Computed values

With DFT (PBEsol), we obtain for white tin (Sn) (-0.5% (110) biaxial strain) a calculated band gap of 0.00 eV. As measured, unstrained Sn (I41/amd) has a band gap of 0 eV (a metal, no gap).
With MACE-MPA-0 (machine-learned potential), we obtain for monoclinic IrRu₄ (Cm) a volume of 14.0 Å³ per atom.
With HSE06 hybrid DFT, we obtain for CdSnSSe (P4/mmm) (on the lattice of PbSnSSe) a calculated band gap of 0.00 eV.
With DFT (PBEsol), we obtain for monoclinic CrW₂Ta₂Ti (C2/m) a density of states within about 0.2 eV of the Fermi level of 0.443 states/eV per atom.
With GW (G₀W₀@PBE), we obtain for trigonal W₂SeTe₃ (P3m1) (at p = 6 GPa) a calculated band gap of 0.65 eV.
With DFT (PBEsol), we obtain for cubic PbSnBa₂O₆ (Fm3̄m) (+1.6% biaxial strain parallel to (110), zero out-of-plane strain) a calculated band gap of 0.00 eV.
Calculations on TiO₂ (anatase) (-0.5% [110] uniaxial strain) with DFT (PBE) (remark: without LO-TO splitting) yield a highest zone-center phonon of 607 cm⁻¹. Experimentally, unstrained TiO2 (anatase, I41/amd) has a highest zone-centre phonon of 639 cm⁻¹ (powder, Raman).
With DFT (PBEsol), we obtain for orthorhombic NbScO₄ (Pmn2₁) a lattice constant a of 3.385 Å, a lattice constant b of 7.568 Å, a lattice constant c of 5.306 Å, a density of 4.932 g/cm³, a mean distance to the nearest neighbour of 1.962 Å and a shortest distance from O to its first shell of neighbours of 1.839 Å.
Calculations on monoclinic Ag₇Cr₅O₁₂ (C2) with PBE+U yield a largest spin moment on one atom of 3.060 μB.
Calculations on cubic ZrN with DFT-LDA yield an elastic constant C44 of 129.7 GPa, a Poisson's ratio (Hill average) of 0.250, a longitudinal speed of sound in a polycrystal of 8.211 km/s, a transverse speed of sound in a polycrystal of 4.740 km/s and an elastic Debye temperature of 694.5 K. Experimentally, it has a C44 of 138 GPa (295 K, neutron scattering), a Poisson's ratio of 0.25 and a Debye temperature of 515 K (B1, calorimetric, computed per mole of metal atoms only, low-temperature specific heat).
With DFT (PBE), we obtain for SnSi (I212121) a formation energy of 0.13 eV per atom.
With PET-MAD-S 1.6 (machine-learned potential), we obtain for monoclinic Ge₄WZrO₈ (P2/m) a shear modulus (Hill average) of 37.24 GPa and a Young's modulus (Hill average) of 91.42 GPa.
Calculations on tetragonal Cu₂BaO₂ (I4₁/amd) (-4.5% (100) biaxial strain) with DFT (PBE) yield a volume of 16.4 Å³ per atom. As measured, unstrained Cu2BaO2 (I41/amd) has a volume of 16.48 Å³/atom (diffraction).
Calculations on trigonal Al₇GaN₈ (P3m1) (at p = 4.5 GPa) with GLLB-SC yield a calculated smallest direct gap of 5.512 eV.
Calculations on B2 AgMg (Pm-3m) with DFT (PBE) yield a density of states within about 0.2 eV of the Fermi level of 0.288 states/eV per atom, a mean Fermi velocity of 12.63 10⁵ m/s, a shear modulus (Hill average) of 28.72 GPa, a Young's modulus (Hill average) of 74.97 GPa, an elastic constant C11 of 81.19 GPa and an elastic constant C12 of 55.60 GPa. Measurements on it find a C11 of 85 GPa and a C12 of 56.35 GPa (beta', single crystal, 300 K).
Calculations on trigonal W₂S₃Se (P3m1) with MS2 yield a calculated band gap of 0.92 eV.